Compound & Space group & Case & Method & Result & lab value \\
\hline
ZnMgSSe & No. 156 & - & PET-OMAD-S (machine-learned potential) & shear modulus (Hill average) 21.50 GPa; Young's modulus (Hill average) 57.37 GPa; elastic constant C11 86.59 GPa; elastic constant C12 43.72 GPa; elastic constant C13 37.70 GPa; elastic constant C33 108.4 GPa & - \\
titanium niobium carbide (TiNb$_2$C$_3$) & No. 164 & - & PET-MAD-S 1.6 (machine-learned potential) & shear modulus (Hill average) 163.2 GPa; Young's modulus (Hill average) 399.2 GPa; elastic constant C11 450.8 GPa; elastic constant C12 120.4 GPa; elastic constant C13 152.8 GPa; elastic constant C33 408.0 GPa & - \\
AlBPSb & No. 156 & - & PET-OMAD-S (machine-learned potential) & shear modulus (Hill average) 48.95 GPa; Young's modulus (Hill average) 123.7 GPa; elastic constant C11 161.8 GPa; elastic constant C12 58.32 GPa; elastic constant C13 31.42 GPa; elastic constant C33 220.7 GPa & - \\
cubic mercury telluride & No. 216 & at 4 GPa & GGA-PBEsol & shear modulus (Hill average) 12.27 GPa; Young's modulus (Hill average) 34.52 GPa; elastic constant C11 70.22 GPa; elastic constant C12 57.37 GPa; elastic constant C44 18.89 GPa; Poisson's ratio (Hill average) 0.407 & HgTe (F-43m) at ambient pressure: shear modulus 14.7 GPa, Young's modulus 39.4 GPa (290 K, Hill average from single-crystal stiffnesses), Poisson's ratio 0.344 (isotropic average of measured elastic constants); HgTe (cubic, F-43m) at ambient pressure: C12 36.6 GPa; HgTe (zinc blende, F-43m) at ambient pressure: C44 21.1 GPa (300 K); HgTe (zincblende, F-43m) at ambient pressure: C11 54.8 GPa (290 K) \\
sodium tin nitride (NaSnN) & No. 186 & - & GGA-PBEsol & shear modulus (Hill average) 34.23 GPa; Young's modulus (Hill average) 85.78 GPa; elastic constant C11 161.7 GPa; elastic constant C12 39.67 GPa; elastic constant C13 14.64 GPa & - \\
InAlN2 & I-42d & - & GGA-PBEsol & shear modulus (Hill average) 82.59 GPa; Young's modulus (Hill average) 212.7 GPa; elastic constant C11 233.4 GPa; elastic constant C12 135.1 GPa; elastic constant C13 136.4 GPa & - \\
lead mercury oxide (PbHgO$_2$) & No. 166 & - & GGA-PBEsol & shear modulus (Hill average) 10.80 GPa; Young's modulus (Hill average) 30.59 GPa; elastic constant C11 64.12 GPa; elastic constant C12 38.01 GPa; elastic constant C13 64.43 GPa & - \\
HgCdSSe & No. 156 & - & Stillinger-Weber (force field) & shear modulus (Hill average) 27.85 GPa; Young's modulus (Hill average) 72.25 GPa; elastic constant C11 99.76 GPa; elastic constant C12 42.67 GPa; elastic constant C13 36.97 GPa; elastic constant C33 101.2 GPa & - \\